Computed values

When the (100) face of ordered InP0.4As0.4Sb0.2 (space group I-4m2) (4.3 Å thick film) is calculated with revTPSS, the CBM depth below vacuum is 3.53 eV.

We ran MACE-MPA-0 (machine-learned potential) on ordered Zr0.5Ti0.5Se0.5S1.5 (space group Amm2) and found that its largest normal-mode wavenumber at the simulation cell's Brillouin-zone center is 346.6 cm^-1.

Experiment gives bulk Sb2Te3 (R-3m) a band gap of 0.3 eV (300 K). When a sheet of Sb2Te3 (space group R-3m) (1 layer) is calculated with PBE+D3(BJ), the calculated band-gap energy is 0.76 eV.

When the neutral V(Pd) defect in PtPdGe2 (space group Pmn2_1) (simulation box of 32 atoms) is calculated with PBEsol, the density of states N(E) averaged over approximately EF ± 0.4 eV is 0.299 states/eV per atom.

In the lab, SiO2 (amorphous) shows an ionisation energy of 9.4 eV. When the (010) surface of SiO2 (space group Cc) (13.2 Å film) is calculated with PBE, the valence band maximum below the vacuum level is 6.56 eV.

We ran LDA on the (11-20) face of InAl2Sb3 (space group P3m1) (4.4 Å thick film) and found that its valence band maximum below the vacuum level is 5.22 eV.

We ran PBEsol on the (11-20) face of GaAl2As3 (space group P3m1) (8.0 Å thick film) and found that its CBM depth below vacuum is 4.26 eV.

When Au2CdInSn (space group P-6m2) is calculated with PBE, the density of states N(E) averaged over approximately EF ± 0.4 eV is 0.354 states/eV per atom.

We ran PBEsol on AgCu2AuSn2 (space group I4mm) and found that its atomic volume is 17.8 Å3/atom.

Measurements on W0.5Mo0.5SSe (alloy, P63/mmc) find an optical gap of 1.74 eV (nanostructure, UV-Vis absorbance). When a nanosheet of ordered W0.5Mo0.5SSe (space group Pm) (number of layers: 3) is calculated with vdW-DF, the calculated band-gap energy is 0.22 eV.

We ran PBEsol on a nanosheet of rhombohedral tungsten disulfide (1-layer-thick film) and found that its CBM depth below vacuum is 3.86 eV.

When ordered Sn0.2Si0.3Ge0.5 (space group I-4m2) is calculated with PBEsol, the calculated ε(lowest unoccupied) − ε(highest occupied) is 0.063 eV.